First-principles data

r2SCAN+rVV10, for the best-conducting or the mean polarisation gives Hg4BClF3 (space group P1) an energy of the lowest-lying plasmon mode for the most conducting or the mean polarization of 4.77 eV.

r2SCAN gives cubic K2SiF6 (space group Fm-3m) a volume of 14.4 A^3/atom. In experiments on K2SiF6 (Fm-3m), the volume is 14.99 Å³/atom (diffraction).